{"formula": "InSn", "sg": "P6_3/mmc", "xc": "PBE", "remark": "doubtful: it includes the strain energy of another functional's geometry", "energy relative to the C2/m structure [meV/atom]": 84.05}
{"formula": "Ta3SiC4", "sg": "P-43m", "case": "+3% [001] uniaxial strain", "xc": "r2SCAN", "density [g/cm³]": 9.668, "mean distance to the nearest neighbour [Å]": 1.991, "shortest distance from Ta to its first shell of neighbours [Å]": 2.094, "longest distance from Ta to its first shell of neighbours [Å]": 2.098, "mean transverse strain [%]": -1.056}
{"formula": "Ca4Co6MoO16", "sg": "Fmm2", "xc": "r2SCAN", "magnetic moment [μB per atom]": 0.00}
{"formula": "CdZn2In2O6", "sg": "R3m", "case": "+1.6% biaxial strain in the (11-20) plane", "xc": "PBE", "electron effective mass [electron masses]": 0.11}
{"formula": "Y3Sc2AlN6", "sg": "Cm", "xc": "PET-MAD-S 1.6 (machine-learned potential)", "remark": "without LO-TO splitting", "highest zone-center phonon [cm⁻¹]": 650}
{"formula": "BiS3", "sg": "R3m", "xc": "PBE+D3(BJ)", "volume [Å³ per atom]": 24.1}
{"formula": "Ti2Ga2SnGe", "sg": "P4mm", "case": "-3.6% biaxial strain in the (001) plane", "xc": "PBEsol", "volume [Å³ per atom]": 16.6}
{"formula": "Al3SbPAs", "sg": "P3m1", "xc": "rSCAN", "calculated band gap [eV]": 0.86}
{"formula": "tetragonal ZrO2", "case": "under 1.5 GPa", "xc": "LDA", "remark": "without LO-TO splitting", "highest zone-center phonon [cm⁻¹]": 668, "experimental value": "ZrO2 (tetragonal, P42/nmc) at ambient pressure: highest zone-centre phonon 648 cm⁻¹ (powder, Raman spectroscopy)"}
{"formula": "TiSiO4", "sg": "P2", "case": "(001) in-plane biaxial strain of +3.6%", "xc": "rigid-ion Morse (force field)", "volume [Å³ per atom]": 16.6}
{"formula": "4H-Ge", "sg": "P6_3/mmc", "case": "[1-100]–[11-20] shear strain: +3.6%", "xc": "Tersoff (force field)", "lowest optical phonon at the zone centre (negative if imaginary) [cm⁻¹]": 74.21}
{"formula": "KNa2AgO2", "sg": "I4mm", "xc": "PBEsol", "lattice constant a [Å]": 4.362, "lattice constant c [Å]": 11.46, "density [g/cm³]": 3.425, "mean distance to the nearest neighbour [Å]": 2.194}
{"formula": "ZrSi", "sg": "Fm-3m", "xc": "SCAN", "density of states within about 0.2 eV of the Fermi level [states/eV per atom]": 0.219, "mean Fermi velocity [10⁵ m/s]": 4.676}
{"formula": "VWN2", "sg": "R-3m", "case": "under 20 GPa", "xc": "WC", "remark": "doubtful", "calculated band gap [eV]": 0.00}
{"formula": "EuCo3Ag2", "sg": "P6/mmm", "xc": "PBE", "magnetic moment [μB per atom]": 1.83}
{"formula": "In2NP", "sg": "P-4m2", "xc": "r2SCAN", "formation energy [eV per atom]": -0.09}
{"formula": "Pt3PdGeSi3", "sg": "Pm", "xc": "LDA", "formation energy [eV per atom]": -0.65}
{"formula": "InGaScAlO6", "sg": "R3", "case": "+3% [0001] uniaxial strain, lateral dimensions fixed", "xc": "PBE", "calculated band gap [eV]": 2.67}
{"formula": "Nb2Ru4CuAl3", "sg": "Amm2", "case": "(010) in-plane biaxial strain of -1.6%", "xc": "LDA", "density of states within about 0.2 eV of the Fermi level [states/eV per atom]": 0.546, "energy relative to the unstrained cell [meV/atom]": 8.285, "mean in-plane stress, positive in tension [GPa]": -6.168}
{"formula": "WRe", "sg": "Pm-3m", "xc": "PBE", "density of states within about 0.2 eV of the Fermi level [states/eV per atom]": 0.848, "mean Fermi velocity [10⁵ m/s]": 6.407, "Drude plasma energy (mean over directions) [eV]": 8.675, "resistivity times mean free path, ρλ (mean over directions) [10⁻¹⁶ Ω m²]": 4.882}
{"formula": "GePb3C6", "sg": "R3m", "xc": "rev-vdW-DF2", "density of states within about 0.2 eV of the Fermi level [states/eV per atom]": 0.193}
{"formula": "TiWS2Se2", "sg": "P3m1", "xc": "r2SCAN+D3(BJ)", "density of states within about 0.4 eV of the Fermi level [states/eV per atom]": 0.160}
{"formula": "hcp Ru", "sg": "P63/mmc", "case": "+1% biaxial strain in the (0001) plane", "xc": "GFN1-xTB (tight binding)", "energy relative to the unstrained cell [meV/atom]": 4.202, "mean in-plane stress, positive in tension [GPa]": 4.480}
{"formula": "Zn7S4Se3", "sg": "R3m", "case": "+1.6% biaxial strain in the (0001) plane, other dimensions held", "xc": "PBEsol", "hole mass (harmonic mean over directions) [m_e]": 0.349, "energy relative to the unstrained cell [meV/atom]": 4.982, "mean in-plane stress, positive in tension [GPa]": 2.574}